DFT results

Crystal, Symmetry, System, Theory, Volume [Å³/atom], measured
51R-carborundum, "R3m, rhombohedral", -0.75% [0001] uniaxial strain, MACE-MPA-0 (machine-learned potential), 10.5, "unstrained SiC (51-layer polytype, R3m): volume = 10.34 Å³/atom (diffraction)"
TaCo intermetallic, "P-6m2, hexagonal", -, LDA, 13.7, -
TiN, P-6m2, -, MACE-MPA-0 (machine-learned potential), 9.8, TiN (Fm-3m): volume = 9.49 Å³/atom (diffraction)
Ge2SiN4, "Pm, monoclinic", -, PBE, 12.2, -
MnFeNi intermetallic, "P3m1, trigonal", -, PET-OMAD-S (machine-learned potential), 10.2, -
Sr2TiSnO6 (strontium titanium tin oxide), "I4/m, tetragonal", -, PBE, 12.9, -
MgCd2Mn3Te6, P4/mmm, at 1 GPa, MACE-MPA-0 (machine-learned potential), 25.9, -
cubic perovskite barium metatitanate, -, -3.6% [110] uniaxial strain, PET-OMat-S (machine-learned potential), 12.9, unstrained BaTiO3 (Pm-3m): volume = 12.86 Å³/atom (diffraction)
TiP (titanium(III) phosphide), "Fm-3m, cubic", starting from the halite prototype, LDA, 14.6, -
alpha-quartz silicon(IV) oxide, "P3_221, trigonal", -, non-SCC DFTB (tight binding), 12.3, volume = 12.55 Å³/atom (diffraction)
ordered Ge0.25Si0.75, "Cm, monoclinic", -1% [001] uniaxial strain, MACE-MPA-0 (machine-learned potential), 22.4, -
KLaTi2O6 (potassium lanthanum titanium oxide), "Amm2, orthorhombic", +3% [100] uniaxial strain, MACE-MPA-0 (machine-learned potential), 12.4, -